DFT results

vdW-DF3-opt2 run on CsLaP4O12 in P21, #4 finished: lattice parameter along the a axis = 7.241 angstrom, cell parameter along the b axis = 9.319 angstrom, cell parameter along the c axis = 8.838 angstrom, unit cell parameter beta = 99.37 degrees
r²SCAN+rVV10 with independent particles and G0W0's gap run on β-GaS in P63/mmc, on the r2SCAN+rVV10 structure finished: ε∞ = 5.89; vs experiment: electronic permittivity 6.7 (hexagonal, in the basal plane)
vdW-DF-cx run on orthorhombic zinc silicon nitride finished: lattice parameter along the a axis = 5.246 angstrom, cell parameter along the b axis = 6.254 angstrom, cell parameter along the c axis = 5.038 angstrom; vs experiment: a = 5.246, b = 6.28, c = 5.022 Å (powder XRD, on the paper's own axes)
B3LYP run on rutile MgF2 in P42/mnm finished: static k value = 5.3; vs experiment: static permittivity 5 (bulk value)
BLYP run on LaIr3 in R-3m, #166 finished: lattice parameter along the a axis = 5.510 angstrom, cell parameter along the c axis = 27.192 angstrom; vs experiment: a = 5.32, c = 26.34 Å (rhombohedral PuNi3 type, hexagonal setting, diffraction)
optB86b-vdW run on ZrSiS (zirconium silicon sulfide) in P4/nmm, #129 finished: longitudinal sound velocity = 7.25 km s⁻¹, vT = 4.36 km s⁻¹, ΘD = 557 K
PBEsol run on Cu12Sb4S13 in I-43m finished: formation energy = -0.25 eV atom⁻¹; vs experiment: formation enthalpy -929.8 kJ/mol (powder, 298 K, EMF with a Cu+ solid electrolyte)
r²SCAN+D4 run on chromium aluminium carbide MAX phase finished: local spin moment on Cr = 1.29 Bohr magnetons, local spin moment on C = 0.09 Bohr magnetons
PBEsol run on BaNd2CuO5 in P4/mbm (remark: 4f levels left out) finished: computed direct band gap = 0.89 eV
PBE+D3 run on 2H-tungsten(IV) selenide finished: formation energy = -0.56 eV atom⁻¹; vs experiment: formation enthalpy -190.2 kJ/mol, or -0.6571 eV/atom (298.15 K, third-law evaluation of vapour pressures at 1173-1423 K, uncertainty 10 kJ/mol, Knudsen effusion)
PBEsol run on rock salt barium monoselenide finished: computed Eg = 1.84 eV; vs experiment: band gap 3.42 eV (NaCl structure, 2 K, indirect, X-Gamma)
PBEsol run on BaNd2ZnO5 in I4/mcm, #140 finished: static k value = 26.2; vs experiment: static permittivity 22.6 (ceramic, microwave frequency)
PBE run on NaYTe4O10 in P42/nbc, #133 finished: volume = 17.7 Å³/atom; vs experiment: volume 16.82 Å³/atom (298 K, diffraction)
SCAN run on α-sodium vanadium trioxide finished: volume = 13.6 Å³/atom; vs experiment: NaVO3 (Cc): volume 13.74 Å³/atom (diffraction)
optB86b-vdW run on Cs2CdSn3Se8 in P212121 finished: computed direct band gap = 0.97 eV; vs experiment: band gap 2.16 eV (orthorhombic)
B3LYP run on Ba2NiWO6 in Fm-3m finished: local spin moment on Ni = 1.72 Bohr magnetons; vs experiment: ordered moment 2.3 μB (perovskite, for Ni, neutron diffraction)
r²SCAN+D4 run on RbTiO(PO4) (RTP) in Pna21, #33 finished: formation energy = -2.88 eV atom⁻¹
vdW-DF-cx run on fluorite cadmium difluoride in Fm-3m, #225 finished: B0 = 104 GPa; vs experiment: bulk modulus 100.56 GPa (fluorite, 295 K, isothermal, ultrasonic pulse)
BEEF-vdW, with its ensemble's spread run on α-VIr in Cmmm, #65 finished: formation energy = -0.52 eV atom⁻¹
r²SCAN+D4 run on CaMg2 in P63/mmc finished: volume = 28.3 Å³/atom; vs experiment: volume 28.74 Å³/atom (293 K, diffraction)
rVV10 run on half-Heusler ZrCoSb finished: B0 = 130 GPa; vs experiment: bulk modulus 135 GPa
B3LYP run on half-Heusler hafnium nickel stannide in F-43m, #216 finished: lattice parameter along the a axis = 6.142 angstrom; vs experiment: a = 6.08 Å (half-Heusler, MgAgAs type)
HSE06, changed by as much as spin-orbit coupling changes the semilocal one run on cassiterite (tin(IV) oxide), geometry optimized with r2SCAN finished: computed Eg = 2.85 eV; vs experiment: band gap 3.59 eV (rutile, direct forbidden)
r²SCAN0 run on Ca3ZrSi2O9 in P21/c, #14 finished: volume = 12.9 Å³/atom; vs experiment: volume 13.05 Å³/atom (diffraction)
r²SCAN+D4 run on PbFeO(BO3) in Pnma, #62 (remark: in its own antiferromagnetic order) finished: magnetization M = 0.00 μ_B/atom
HSEsol run on Tl2CeP2S7 in P21/c, #14 finished: computed direct band gap = 3.13 eV
MACE-MPA-0 (a learned potential that was trained on PBE), at its own relaxed structure and not DFT's run on ScAu in Pm-3m, #221 finished: volume = 19.8 Å³/atom; vs experiment: volume 19.14 Å³/atom (diffraction)
B3LYP run on NaSc(SeO3)2 in Pnma, on the r2SCAN structure finished: computed Eg = 5.72 eV; vs experiment: optical gap 5.5 eV (298 K, UV-vis diffuse reflectance)
PBE run on Ru2MnGe in Fm-3m finished: lattice parameter along the a axis = 6.002 angstrom; vs experiment: a = 5.985 Å (powder)
r²SCAN-L run on chalcopyrite silver selenogallate finished: formation energy = -0.50 eV atom⁻¹; vs experiment: formation enthalpy -239.4 kJ/mol (298 K, EMF)
HSE06, corrected for spin-orbit coupling run on Tl2SeO4 in Pnma (remark: it relaxed far from the starting structure) finished: formation energy = -0.76 eV atom⁻¹; vs experiment: formation enthalpy -151 kcal/mol (298 K)
PBE run on orthorhombic aluminium tungstate (remark: the highest of several in any direction) finished: zone-centre longitudinal optic mode frequency = 1018 1/cm